DFT results

Formula & Symmetry & Case & Functional & Remark & Result & experimental value \\
\hline
anatase hafnia & I41/amd & - & HSE06@PBE & - & calculated minimum direct energy gap 6.452 eV & HfO2 (monoclinic, P21/c): smallest direct gap = 5.61 eV (powder, 300 K, diffuse reflectance) \\
Cu3BiS3 & P212121 & - & MACE-MPA-0 (machine-learned potential) & - & formation energy from the elements -0.2 eV/atom & formation enthalpy = -209.9 kJ/mol (298 K, EMF) \\
Y2ScIn3Al2N8 & Pm & - & PBEsol & - & mass per unit volume 6.461 g cm⁻³; ⟨d_NN⟩ 2.238 angstrom; cell parameter a 5.590 angstrom; lattice parameter b 3.238 angstrom; unit-cell edge length c 10.57 angstrom; lattice angle β of the conventional cell 100.1 degrees & - \\
Mn3Pt & P63/mmc & - & revPBE & - & calculated bandgap 0.0 eV & Mn3Pt (cubic L1_2, Pm-3m): band gap = 0 eV (metallic, no gap) \\
RhCo & R-3m & (11-20) slab, 5.2 Å film & PBEsol & - & total magnetic moment per atom 1.4 Bohr magnetons per atom & - \\
ZrTi2H3 & Ama2 & neutral antisite titanium on the zirconium sublattice (TiZr), 24-atom cell & PBEsol & - & density of states N(E) averaged over approximately E_F ± 0.4 eV 0.663 states/eV per atom & - \\
PtPdGeSi & Pm & neutral germanium vacancy (VGe) (next to 2 Pd, 4 Pt and 2 Si), 32-atom cell & LDA & - & density of states N(E) averaged over approximately E_F ± 0.4 eV 0.257 states/eV per atom & - \\
BaPtSi3 & I4mm & neutral interstitial carbon (C_i), 25-atom cell, from the pure elements & r2SCAN & - & defect formation enthalpy ΔH_f 1.3 eV & - \\
Ga2Al2AsSb3 & Cm & - & PBEsol & - & V/N 27 Å³ per atom & - \\
ordered W0.5Mo0.5SSe & P1 & neutral sulfur vacancy (VS) (site 3 of 4), 24-atom cell, from the pure elements & LDA & doubtful: it includes the strain energy of another functional's geometry & defect formation enthalpy ΔH_f 3.7 eV & - \\
NaLiS3 & Cmc21 & - & PBEsol & - & formation energy from the elements -0.7 eV/atom & - \\
TaTiRu2 & P4/mmm & (110) slab, 4.3 Å film & PBE & doubtful & density of states N(E) averaged over approximately E_F ± 0.2 eV 0.789 states/eV per atom & - \\